At the PET-OMAD-S (machine-learned potential) level, Y3LiAg2Mg3 [Amm2] shows a minimum optical phonon frequency ω_min at the Γ point (imaginary modes negative) of -81.95 cm⁻¹.

According to LDA, Mn2NiPt [No. 123] (remark: not the ground state) has an average DOS within approximately ±0.2 eV of the Fermi level of 0.935 states/eV per atom, an avg. Fermi velocity v_F of 3.334 10⁵ m/s, a near-E_F spin polarization of -9.63 % and a maximum site-projected spin moment of 3.280 μ_B.

At the r2SCAN0 level, ClCu3S3Te [No. 160] (under biaxial strain of -2.4% in the (10-10) plane) shows a calculated lowest direct band-gap energy E_dir of 2.563 eV.

According to LDA, RhCoAl2 [P4/mmm] has an average DOS within approximately ±0.2 eV of the Fermi level of 0.401 states/eV per atom, an avg. Fermi velocity v_F of 3.332 10⁵ m/s and a maximum site-projected spin moment of 0.000 μ_B.

At the rev-vdW-DF2 level, hexagonal BN (-0.8% [0001] uniaxial strain) shows an average volume per atom of 9 Å^3/atom. When unstrained BN (P63/mmc) is measured, the volume is 9.04 Å³/atom (diffraction).

According to PBE, As4ScSn3 [No. 221] has a formation energy of -0.3 eV/atom.

At the r2SCAN level, 3C-SiC [F-43m] (+0.75% biaxial strain in the (110) plane) shows a strain energy E_s of 2.066 meV/atom and a mean in-plane stress σ_∥ (positive = tensile) of 4.319 GPa.

According to PBE, ordered Si0.5Ge0.5 [No. 187] (-1.5% (10-10) biaxial strain, out-of-plane dimension fixed) has an average distance from each atom to its closest neighbor of 2.377 angstrom, a shortest Ge nearest-neighbour distance of 2.400 angstrom and a largest Ge–ligand distance in the first coordination shell of 2.467 angstrom.

According to PBEsol, ordered Cd0.5Zn0.5Te [No. 160] has an average volume per atom of 31 Å^3/atom.

At the PBEsol level, Ba4Ti3O10 [Cmce] (-2.4% uniaxial strain along [010]) shows a strain energy E_s of 5.981 meV/atom and a uniaxial tensile stress (negative in compression) of -5.920 GPa.

At the PBEsol+D3(BJ) level, As2Ga3P [No. 156] shows an average volume per atom of 22 Å^3/atom.

At the PBE+D3(BJ) level, YMoSe3 [P3m1] (+2.4% biaxial strain in the (0001) plane) shows an average volume per atom of 26 Å^3/atom.

According to PBE0, B2Ga2N3P [No. 25] (2 GPa) has a calculated energy gap of 3.3 eV.

According to PBEsol, AuCu4In3 [No. 187] (constrained to the AuPd4In3 lattice) has an average DOS within approximately ±0.2 eV of the Fermi level of 0.357 states/eV per atom.

According to PET-OMat-S (machine-learned potential), Ga3HfNi12 [No. 123] (+2% (001) biaxial strain, out-of-plane dimension fixed) has a strain energy E_s of 10.77 meV/atom and a mean in-plane stress σ_∥ (positive = tensile) of 6.995 GPa.

At the r2SCAN level, a sheet of SSeSn (remark: doubtful) shows an ionization potential (IP) of 6.2 eV.

At the MACE-MPA-0 (machine-learned potential) level, In2TeS [P4/mmm] shows an average volume per atom of 25 Å^3/atom.

At the LDA level, NbS7SeW3 [No. 156] (under biaxial strain of +2% in the (0001) plane) shows a calculated energy gap of 0.0 eV.

According to PBEsol, Ru2TaTi [No. 123] has an average volume per atom of 15 Å^3/atom.

At the PBE level, a sheet of AlBrCuP (in-plane strain: -0.5%, biaxial) (remark: doubtful) shows a WF of 4.4 eV.

According to PBE, CsH2O4Sb [No. 4] (remark: doubtful) has a harmonic mean of the directional hole effective masses of 8.175 m_e.

At the LAK level, rock-salt InN [Fm-3m] shows an arithmetic mean of the Voigt and Reuss shear moduli of 100.3 GPa, an E_VRH of 251.8 GPa, an elastic constant C11 of 267.4 GPa, an elastic constant C12 of 122.9 GPa and an elastic constant C44 of 125.0 GPa.

At the LDA level, Sn5Cd3O8 [P4mm] shows a calculated energy gap of 0.0 eV.

At the LDA level, AlLa2LuO6 [No. 12] (+1.6% [001] uniaxial strain) shows a harmonic mean of the directional hole effective masses of 1.298 m_e, a strain energy E_s of 2.561 meV/atom and a uniaxial tensile stress (negative in compression) of 4.352 GPa.